Simulation summary

Crystal & Symmetry & Theory & Remark & Average volume per atom [Å^3/atom] & lab value \\
\hline
monoclinic Ca$_2$V$_2$O$_7$ & C2/m, no. 12 & MACE-MPA-0 (machine-learned potential) & - & 15.5 & - \\
monoclinic Ti$_4$TlIn$_3$Sn$_4$ & Cm, no. 8 & DFT (r2SCAN) & - & 21.0 & - \\
monoclinic Cd$_8$Hg$_2$Te$_3$SSe$_6$ & Pm, no. 6 & Stillinger-Weber (force field) & - & 29.3 & - \\
monoclinic PbCd$_3$Se$_4$ & Cm, no. 8 & DFT (PBEsol) & - & 28.3 & - \\
orthorhombic CoPSe & Pbca, no. 61 & SOGGA & - & 14.0 & - \\
monoclinic Li$_8$Te$_3$SeO$_{16}$ & P2, no. 3 & DFT (PBEsol) & - & 10.6 & - \\
monoclinic Sr$_2$AgB$_2$S$_6$ & C2/m, no. 12 & DFT (r2SCAN) & - & 21.6 & - \\
monoclinic Fr$_2$Ag$_4$Cu$_2$Te$_3$S & Cm, no. 8 & hybrid DFT (HSE06) & doubtful: it relaxed to a cell whose proportions differ from the given one's by over 8% & 38.6 & - \\
BaPtIn3 & I4mm & DFT (r2SCAN) & - & 27.1 & - \\
trigonal Na$_3$Li$_3$Zn$_2$NiO$_6$ & P31m, no. 157 & DFT (r2SCAN) & - & 10.7 & - \\
tetragonal CsKAu$_2$ & P4/mmm, no. 123 & MS2 & - & 34.8 & - \\
trigonal Ba$_2$SrFe$_2$SnO$_9$ & P-3m1, no. 164 & DFT (r2SCAN) & - & 12.5 & - \\
tetragonal ScHfRhZn & P4mm, no. 99 & DFT (LDA) & - & 16.4 & - \\
orthorhombic TiVO$_4$ & Pmc2$_1$, no. 26 & hybrid DFT (HSE06) & - & 16.0 & - \\
ZrN & P-62m & PET-OMat-S (machine-learned potential) & - & 13.2 & ZrN (Fm-3m): volume = 11.99 Å³/atom (diffraction) \\
TiMo3 & Immm & DFT (PBEsol) & - & 15.3 & - \\
orthorhombic RbNa$_2$SbO$_4$ & I222, no. 23 & DFT (PBEsol) & - & 17.0 & - \\
monoclinic VPd$_6$Au$_2$ & C2/m, no. 12 & DFT (PBEsol) & - & 14.8 & - \\
CoGa2 & I4/mmm & DFT (PBEsol) & - & 14.5 & - \\
monoclinic Cd$_4$ZnSTe$_2$Se$_2$ & C2, no. 5 & PET-MAD-S 1.6 (machine-learned potential) & - & 29.2 & - \\
SrBi2O4 & R-3m & SevenNet-l3i5+D3(BJ) (machine-learned potential) & - & 19.1 & - \\
tetragonal Ag$_9$Cu & P4/m, no. 83 & MEAM (force field) & - & 16.3 & - \\
tetragonal Zr$_2$TiPd$_4$Sb$_4$ & I-42m, no. 121 & DFT (PBEsol) & - & 21.8 & - \\
tetragonal RhPt$_2$Zn$_3$ & P4/mmm, no. 123 & r2SCAN+SOC & - & 13.8 & - \\